Calculated properties

formula & space group & system & method & remark & result & experimental value \\
\hline
SrTaNO2 & Pm & neutral Ta vacancy (next to 3 N and 3 O), 30-atom cell, from the pure elements & PBEsol & - & E_form 7.40 eV & - \\
CuMn₂Ge & P4/mmm & neutral copper monovacancy, supercell size: 32 atoms & r2SCAN+rVV10 & - & D(E) averaged from about 0.4 eV below to about 0.4 eV above EF 0.618 states/eV per atom; spin polarisation near the Fermi level -34.92 %; net μ_spin per cell 50.88 Bohr magnetons; max. atomic spin moment ms 3.329 Bohr magnetons & - \\
NiAu2Sb6 & P-31m & neutral Xe interstitial, 27-atom cell & MS-B86bl & - & D(E) averaged from about 0.4 eV below to about 0.4 eV above EF 0.434 states/eV per atom & - \\
PtRhY & Imma & neutral yttrium on the platinum site, supercell size: 36 atoms & r2SCAN+SOC & - & D(E) averaged from about 0.4 eV below to about 0.4 eV above EF 0.679 states/eV per atom & - \\
ordered Sn₀.₀₆₂₅Si₀.₄₃₇₅Ge₀.₅ & P4̄2m & neutral silicon monovacancy (site 4 of 4), 32-atom cell, μi = μi(pure element) & LDA & doubtful: it includes the strain energy of another functional's geometry & E_form 2.67 eV & - \\
LiCsTeBr₅Cl & P1 & - & PBEsol & - & formation energy -1.16 eV/atom & - \\
Al₂In₂CaSrTe₄Se₄ & P2 & - & HSE06 & - & formation energy -1.07 eV/atom & - \\
cubic palladium diselenide & - & - & AM05 & - & D(E) averaged from about 0.4 eV below to about 0.4 eV above EF 0.556 states/eV per atom & - \\
HgZn₂CdTe₄ & I4̄ & - & HSEsol & - & calculated electronic band gap 1.37 eV & - \\
AgRaLiAs₂ & I4̄m2 & - & PBEsol & - & calculated electronic band gap 0.00 eV & - \\
IrAl2 & P-62m & (10-10) surface, 18.4 Å film & r²SCAN & - & work function φ 4.74 eV & - \\
Ni₆CoHf₂ & C2/m & - & PBEsol & without LO-TO splitting & highest optical phonon frequency at Γ 399 cm-1 & - \\
chromium gallium carbide MAX phase & - & - & TM & - & D(E) averaged from about 0.4 eV below to about 0.4 eV above EF 0.872 states/eV per atom & - \\
Ti₅Si & Cmmm & molybdenum incorporated on the titanium sublattice (site 1 of 3), 1 of 30 replaced & HSE06 & - & substitution energy E_sub 0.60 eV & - \\
Mo₅W₇ & C2/m & - & PBEsol & - & calculated electronic band gap 0.00 eV & - \\
Rh & R-3m & (0001) surface, 19.6 Å film & r2SCAN+SOC & - & surface formation energy 2.14 J m-2 & - \\
Hf5Zn2Ga & I4/mmm & - & r²SCAN & - & atomic volume 18.8 Å^3/atom & - \\
AgTa₂F₁₂ & P1̄ & freestanding sheet, 2-layer stack & HSE12s & - & work function φ 9.59 eV & - \\
Sn₂FeLiO₆ & C2/c & - & r2SCAN+rVV10 & not the ground state & max. atomic spin moment ms 4.033 Bohr magnetons & - \\
Bi₃Y₄ & I4̄3d & neutral yttrium on the bismuth site, supercell size: 28 atoms & r²SCAN & - & D(E) averaged from about 0.4 eV below to about 0.4 eV above EF 0.903 states/eV per atom & - \\
KIrF6 & R-3m & (11-20) surface, 3.8 Å film & HSE06 & - & surface formation energy 0.06 J m-2 & - \\
SrTa₂O₆ (strontium metatantalate) & P3̄1m & - & HISS & - & calculated electronic band gap 6.91 eV & SrTa2O6 (Pnma): band gap = 4.4 eV (powder, diffuse-reflection absorption spectroscopy) \\
(0 0 1) Pb₂UTeO₈ surface & P2₁/c & thickness t = 11.9 Å & PBEsol & - & ionization energy 5.91 eV & - \\
AgBa₂O₄ & I4/mmm & - & optB86b-vdW & - & calculated electronic band gap 0.00 eV & - \\